Simulation summary

r2SCAN+rVV10 gives In2GaAlN4 (R3m) a density ρ of 6.06 g cm⁻³, an energy above the convex hull of competing phases of 118 meV per atom and a cohesion energy of 4.46 eV atom⁻¹. r2SCAN predicts that CaN7 (Fmmm) has a formation energy of -0.2 eV atom⁻¹. r2SCAN predicts that OsAsP (Pmn21) has a bulk modulus B0 of 200 GPa. r2SCAN gives W2Co3Ru3 (Pm) a mean atomic volume of 13 Å³ per atom. r2SCAN predicts that the neutral v_Te defect in SrLaCuTe3 (Pnma) (Te-rich chemical potentials) has a defect formation energy of 3.4 eV. r2SCAN predicts that alpha-Li5AlO4 has a formation energy of -2.4 eV atom⁻¹. r2SCAN predicts that MgIrSn (F-43m) has a magnetic moment of 0.0 Bohr magnetons per atom. r2SCAN+rVV10 predicts that SnGe2S5 (P41212) has a bulk modulus B0 of 29 GPa. HSE06 gives Gd16Si7O36(AsO4) (P1) a calculated energy band gap of 2.3 eV. an estimate of Ce³⁺'s light (PBEsol ΔSCF and a learned potential's force constants, scaled to measurement) gives Sr2Si5N8 (Cc) an estimated Eem (Ce³⁺, 5d→4f) of 2.72 eV. r2SCAN+U gives the (01-12) face of GaVO4 (P3_121) (on: cation) a H2O adsorption energy at a metal or metalloid cation site of -1.01 eV, a NH3 adsorption energy at a metal or metalloid cation site of -1.66 eV and a relative energy of adsorption ΔEad(H2O) − ΔEad(NH3) at a surface metal or metalloid ion of 0.65 eV. r2SCAN gives LuZr2As3 (Fmmm) a mean atomic volume of 21 Å³ per atom.